In experiments on BaZrO3 (Pm-3m), the smallest direct gap is 4.86 eV (cubic perovskite, UV-visible transmittance). When cubic BaZrO3 (Pm-3m) is calculated with GW (G0W0 from PBEsol), the computed lowest direct bandgap is 4.995 eV.
We ran PET-OMat-S (machine-learned potential) on Na2HgO2 (I4/mmm) (+1.2% shear strain between [100] and [001]) (remark: without LO-TO splitting) and found that its ω_max(Γ) is 610 cm-1.
We ran DFT-LDA on Na2PtH4 (I4/mmm) (+3% biaxial strain parallel to (100)) and found that its m_e* is 0.51 m₀.
When GeSc2Te4 (I-4m2) is calculated with GGA-PBEsol, the atomic volume is 28.0 Å³ per atom.
When InGa2P3 (Imm2) (at 8 GPa) is calculated with GGA-PBEsol, the atomic volume is 19.9 Å³ per atom.
When ordered Ge0.25Si0.75 (P-4m2) is calculated with r2SCAN meta-GGA, the computed lowest direct bandgap is 0.855 eV.
When HfSiC2 (R3m) is calculated with HSE06@PBE, the computed lowest direct bandgap is 2.132 eV.
When Ag5PS4I2 (Amm2) ((001) in-plane biaxial strain of +2%, no out-of-plane cell relaxation) is calculated with PET-OMat-S (machine-learned potential), the lowest q = 0 optical phonon frequency ν_opt (minus sign if imaginary) is 13.31 cm-1.
When Mg2Cd2Se3Te (Cm) is calculated with PBE+D3(BJ), the m_e* is 0.14 m₀.
We ran GGA-PBE on orthorhombic perovskite BaTiO3 (+1% biaxial strain parallel to (001)) and found that its energy relative to the unstrained structure is 2.243 meV atom⁻¹ and its mean in-plane stress (negative in compression) is 2.864 GPa.
When hexagonal ZnSe ((0001) in-plane biaxial strain of +2%, no out-of-plane cell relaxation) is calculated with PET-MAD-S 1.6 (machine-learned potential), the energy relative to the unstrained structure is 7.827 meV atom⁻¹ and the mean in-plane stress (negative in compression) is 2.642 GPa.
We ran GGA-PBEsol on Hf2Nb2VC5 (R3m) (at 3 GPa) and found that its N(E) within ~0.2 eV of E_F is 0.340 states/eV per atom.
When AlPbO2 (P63/mmc) is calculated with GGA-PBE, the atomic volume is 19.7 Å³ per atom.
When unstrained BN (hexagonal, P63/mmc) is measured, the band gap is 5.9 eV. When BN (Fmm2) (uniaxial strain ∥ [100]: +1.2%) is calculated with HSE06 hybrid DFT, the computed E_g is 4.67 eV.
We ran r2SCAN meta-GGA on HfZr2N3 (P2/m) (-0.75% biaxial strain parallel to (001)) and found that its atomic volume is 11.8 Å³ per atom.
We ran rev-vdW-DF2 on AlBP2 (C2/m) and found that its atomic volume is 15.1 Å³ per atom.
We ran r2SCAN meta-GGA on AuO2 (P42/mnm) (remark: doubtful: it includes the strain energy of another functional's geometry) and found that its enthalpy of formation is 0.07 eV per atom.
We ran GGA-PBE on Mg2ZrHfO6 (P4/mmm) and found that its atomic volume is 13.7 Å³ per atom.
When SnCdGe2N4 (Cm) is calculated with GGA-PBEsol (remark: doubtful: the gap is so narrow that the bands may be inverted), the m_e* is 0.43 m₀.
We ran MS2 on V2TaNbO8 (C2/m) and found that its total magnetic moment per atom is 0.33 μB/atom.
When a sheet of SnS2 is calculated with HSE06@PBE, the computed E_g is 2.44 eV.
When Hf3SnO8 (Amm2) (on the lattice of Hf3TiO8) is calculated with GGA-PBEsol, the nearest-neighbor distance averaged over all atoms is 2.031 Å and the avg. NN distance at the Sn site (4 neighbors) is 2.034 Å.
When Sb2SiWO8 (Pm) is calculated with PBE0@PBE, the computed E_g is 4.12 eV.
We ran SevenNet-l3i5 (machine-learned potential) on AlGa3N2Sb2 (Cm) (at a pressure of 1.5 GPa) and found that its atomic volume is 17.1 Å³ per atom.
We ran GFN1-xTB (tight binding) on ZrS2 (Pca21) (uniaxial strain ∥ [100]: +0.75%) and found that its atomic volume is 20.4 Å³ per atom.
When NaAgB2 (P-6m2) (at a pressure of 6 GPa) is calculated with PBE+D4, the computed E_g is 0.00 eV.
When ordered Sn0.25Si0.25Ge0.5 (P-4m2) is calculated with GGA-PBE, the a is 4.159 Å, the unit-cell parameter c is 5.933 Å, the crystallographic density D_x is 4.726 g cm⁻³ and the nearest-neighbor distance averaged over all atoms is 2.515 Å.
Experimentally, unstrained ZnIn2S4 (Fd-3m) has a band gap of 2.0 eV (powder, UV-vis absorption edge). We ran HSE06@PBE on ZnIn2S4 (Fd-3m) (uniaxial strain ∥ [111]: +1.6%) and found that its computed E_g is 2.40 eV.
We ran BLYP on a sheet of Si3H (-1% biaxial strain in its plane) and found that its E_vac − E_CBM is 3.32 eV.
When Mg4SnSiO8 (P3m1) (uniaxial strain ∥ [0001]: +0.5%) is calculated with GGA-PBEsol (remark: without LO-TO splitting), the ω_max(Γ) is 886 cm-1.
When Ca7La (P-6m2) (-3% biaxial strain parallel to (0001)) is calculated with r2SCAN meta-GGA, the strain component in the direction normal to (0001) is 0.738 %.
We ran GGA-PBE on alpha-Ti (remark: without LO-TO splitting) and found that its ω_max(Γ) is 180 cm-1.